Formula; Symmetry; Case; experiment; Theory; Volume [Å³ per atom]
LiTaO3; Cmcm; -; LiTaO3 (R3c): volume = 10.57 Å³/atom (293 K, diffraction); GGA-PBE; 14.6
Al4Se3S; No. 156; (0001) biaxial strain, ε = +1.5%; -; PBE+D3(BJ); 24.2
ScGe2InTe5; No. 156; -; -; rev-vdW-DF2; 29.0
SrHgPI; No. 25; -; -; PBE+D3(BJ); 33.1
CaCo6Ge3Si3; P-6m2; at 3 GPa; -; GGA-PBE; 12.7
WMoN2; No. 156; (0001) biaxial strain, ε = -2.4%; -; GGA-PBE; 9.8
ScSbSeTe2; No. 44; -; -; PET-MAD-S 1.6 (machine-learned potential); 28.9
yttrium indate; No. 155; -; YInO3 (P63cm): volume = 13.86 Å³/atom (diffraction); GGA-PBEsol; 13.6
Td-tungsten telluride; -; -; -; r2SCAN+rVV10+SOC; 26.3
Bi2RuFeO6; R3; -; -; SevenNet-l3i5 (machine-learned potential); 12.8
AgNbS3; No. 161; -; -; MACE-MPA-0+D3(BJ) (machine-learned potential); 19.7
Sc3In2Ga3; No. 187; +2% [0001] uniaxial strain; -; DFT-LDA; 19.9
Li2TaNbO6; No. 148; -; -; DFT-LDA; 10.3
Cd3Zn5S8; P3m1; -; -; GGA-PBE; 22.1
LuTbCr4; No. 216; -; -; SevenNet-0 (machine-learned potential); 16.7
GeSi5C5Sn; P3m1; -; -; GFN1-xTB (tight binding); 13.0
MgPb3; Pm-3m; -; -; GGA-PBEsol; 27.8
Nb2W2SSe7; No. 6; -; -; PBE+D3(BJ); 20.2
orthorhombic SiSe2; Ibam; -; volume = 28.25 Å³/atom (diffraction); PBE+D3(BJ); 27.1
Sc2GaAl3N6; No. 8; (100) biaxial strain, ε = +1%; -; PET-OMAD-S+D3(BJ) (machine-learned potential); 9.5
FeCoNi2; Pmma; +1.6% biaxial strain in the (001) plane; -; EAM (force field); 11.4
perovskite potassium tantalum oxide; -; (001) biaxial strain, ε = -0.8%; unstrained KTaO3 (Pm-3m): volume = 12.69 Å³/atom (298 K, diffraction); GGA-PBEsol; 12.5
GaIn2NAs2; No. 119; -; -; GGA-PBE; 22.6
SnGe; No. 3; -; -; GGA-PBE; 23.8